Calculated properties

Q: What does r2SCAN+rVV10 give for SrPb₂Cl₆ (P6̄2m)?
A: The atomic volume is 25.0 Å³/atom.

Q: What does r2SCAN give for Sr₂CoO₂Br₂ (I4/mmm)?
A: The atomic volume is 20.0 Å³/atom.

Task: estimate the r2SCAN result for Ba₄SnTeS₄ (P4/nmm).
Answer: atomic volume 33.1 Å³/atom

Q: What does r2SCAN give for hR3-calcium disilicide?
A: The atomic volume is 22.4 Å³/atom.
In experiments on CaSi2 (P-3m1), the volume is 22.25 Å³/atom (diffraction).

Task: estimate the r2SCAN+U result for Na₅Fe₃O₈ (Cmm2).
Answer: atomic volume 10.7 Å³/atom

Q: What does rev-vdW-DF2 give for KAs₄O₆Br (P6/mmm)?
A: The atomic volume is 18.1 Å³/atom.
In the lab, it shows a volume of 17.91 Å³/atom (diffraction).

Q: What does r2SCAN give for Mg₂TiO₄ (dimagnesium titanate) (I4/mmm)?
A: The atomic volume is 10.1 Å³/atom.

Q: What does r2SCAN give for WCoSi (Pnma)?
A: The atomic volume is 12.3 Å³/atom.

Task: estimate the r2SCAN result for Mg₂VMoO₆ (R3).
Answer: atomic volume 10.3 Å³/atom

Task: estimate the r2SCAN result for Fe₂CrVO₆ (R3).
Answer: atomic volume 9.9 Å³/atom

Task: estimate the r2SCAN result for RuSb (Pnma).
Answer: atomic volume 18.5 Å³/atom
Experimentally, RuSb (Pnma) has a volume of 18.15 Å³/atom (diffraction).

Task: estimate the r2SCAN result for Be2TiO4 (R-3).
Answer: atomic volume 9.8 Å³/atom

Task: estimate the r2SCAN+rVV10 result for BaSnB2Se6 (R-3).
Answer: atomic volume 27.7 Å³/atom

Task: estimate the r2SCAN result for GdSc2B6 (P6/mmm).
Answer: atomic volume 10.9 Å³/atom

Task: estimate the r2SCAN+rVV10 result for RbPt₄Sb₂ (Cmmm).
Answer: atomic volume 23.2 Å³/atom

Q: What does r2SCAN give for Tl₄PbO₃ (P3m1)?
A: The atomic volume is 23.0 Å³/atom.